Computed values

DFT-PBE gives Pb₂ZrNbO₆ (space group P4/mmm, No. 123) a cell volume per atom of 14.2 A^3/atom.
DFT-PBEsol gives CuAl₃ (space group P4/mmm, No. 123) a cell volume per atom of 14.7 A^3/atom.
DFT-PBE predicts that Au₄In₃Sn (space group Pmm2, No. 25) (+1.5% biaxial strain in the (010) plane) has a cell volume per atom of 22.3 A^3/atom.
MACE-MPA-0 (machine-learned potential) gives MgGeSi₂P₄ (space group I4̄, No. 82) a cell volume per atom of 21.5 A^3/atom.
PET-OMat-S (machine-learned potential) gives ordered Sn₀.₂₅Si₀.₇₅ (space group R3, No. 146) a cell volume per atom of 23.7 A^3/atom.
SevenNet-0 (machine-learned potential) predicts that Ti2MoCu3 (space group P3m1) (at 15 GPa) has a cell volume per atom of 12.8 A^3/atom.
MACE-MPA-0 (machine-learned potential) gives ordered Sn₀.₅Si₀.₅O₂ (space group P2₁/c, No. 14) a cell volume per atom of 10.1 A^3/atom.
RPBE predicts that ScNi₅ (space group P6/mmm, No. 191) (-2.4% uniaxial strain along [0001]) has a cell volume per atom of 13.1 A^3/atom. As measured, unstrained ScNi5 (P6/mmm) has a volume of 12.34 Å³/atom (diffraction).